As measured, unstrained RuSi0.5Ge0.5 (alloy, P213) has a band gap of 0.2 eV (electrical transport).
Q: What does HSE06@PBE give for monoclinic Ru2GeSi in P2_1 (uniaxial [001] strain of +1.6%, laterally clamped) (remark: doubtful: the gap is so narrow that the bands may be crossed or inverted)?
A: The calculated band gap is 0.14 eV.

In the lab, Ag2Se (P212121) shows a band gap of 0.2 eV (polycrystal).
Q: What does r2SCAN+D3(BJ) give for cubic Ag2Se in Fm-3m?
A: The calculated band gap is 0.00 eV.

Task: estimate the HSE06 result for an ultrathin sheet of CdCaCl4 (in-plane uniaxial ε = -3%, ⊥ shortest lattice translation).
Answer: calculated band gap 5.53 eV

Task: estimate the PBE0 result for Li3ScF2Cl4 in I4/mmm.
Answer: calculated band gap 6.53 eV